DFT results

CaSnSe2 (R-3m), on the lattice of SrSnSe2 by DFT-HSE06 → computed band gap 1.53 eV
Al2Co3Ge (Cmmm, #65) by rev-vdW-DF2 → computed band gap 0.00 eV
AgHg2InS4 (I-42m) by r2SCAN+SOC → computed band gap 0.23 eV
AlLuSc2O6 (R-3, #148) by DD-r2SCANH → computed band gap 7.38 eV
Na3In2GaO6 (P-31m), +2% uniaxial strain along [0001], other dimensions held by optB88-vdW → computed band gap 2.12 eV
GaPt2Lu2 (C2/m, #12) by DFT-HSE06 → computed band gap 0.00 eV
BiSeCl (P21/m, #11) by HSE06+D3(BJ) → computed band gap 1.61 eV
AgMo3 (Immm, #71) by DFT (LDA) → computed band gap 0.00 eV
Mg4SnSe2Te3 (R3m) by HISS → computed band gap 0.53 eV
InHg2AgSe4 (I-42m, #121), (001) biaxial strain, ε = -1% by rev-vdW-DF2 → computed band gap 0.00 eV
SnInTe (R-3m, #166) by DFT-r2SCAN (remark: doubtful: the gap is so narrow that the bands may be crossed or inverted) → computed band gap 0.11 eV
zinc-blende CuO, +2.4% uniaxial deformation along [110], cell otherwise fixed by PBEsol+DMFT → computed band gap 2.92 eV
ZnCdAt4 (P2221), +3.6% shear strain between [010] and [001] by DFT-HSE06 → computed band gap 2.64 eV
AlLi3 (Fm-3m, #225) by MVS → computed band gap 0.00 eV
HgCd2MgSe4 (I-42m, #121), (001) biaxial strain, ε = +2.4% by DD-r2SCANH → computed band gap 1.76 eV
monoclinic Y2O3 (C2/m, #12), +2.25% shear, axes [100] and [010] by DFT-r2SCAN → computed band gap 4.57 eV [experiment: unstrained Y2O3 (Ia-3): band gap 5.6 eV (approximate value)]
Ag2CsFrTe2 (P-3m1, #164) by DFT-HSE06 → computed band gap 1.25 eV
fluorite-type LaH2, under biaxial strain of +3% in the (110) plane, other dimensions fixed by DFT-HSE06 → computed band gap 0.00 eV [experiment: unstrained LaH2 (Fm-3m): band gap 0 eV (metallic, no gap)]
Pb4STe3 (R3m) by DD-PBE0+SOC → computed band gap 0.70 eV
β-MoSi2 (P6222), +2.4% biaxial strain in the (10-10) plane, other dimensions held by BLYP (remark: doubtful: the gap is so narrow that the bands may be crossed or inverted) → computed band gap 0.09 eV
HgCaSrGe (I-4m2, #119) by DFT (LDA) (remark: doubtful: the gap is so narrow that the bands may be crossed or inverted) → computed band gap 0.03 eV
PbPtAsO6 (P312, #149) by DFT-r2SCAN → computed band gap 0.00 eV
Ta2V3Mn (R-3m) by PBEsol+SOC → computed band gap 0.00 eV
rock-salt MgSe (Fm-3m, #225) by MGGAC → computed band gap 3.10 eV [experiment: MgSe (zinc blende, F-43m): band gap 4.05 eV (300 K)]